Measurements on GdLu3S6 (P21/m) find a volume of 22.55 Å³/atom (diffraction). Calculations on GdLu3S6 (P2_1/m) with DFT (r2SCAN) yield a volume of 22.2 Å³/atom.
Calculations on CaF6HgTl2 (P-1) with DFT (r2SCAN) yield a volume of 17.7 Å³/atom.